LiCdVF6 (P-31c): theory against experiment

Lattice constant a: calculated: PBE+U 5.236 Å | measured: 5.13 Å (powder X-ray diffraction); 5.131 Å (LiCaAlF6 type)
Lattice constant c: calculated: PBE+U 9.727 Å | measured: 9.52 Å (LiCaAlF6 type)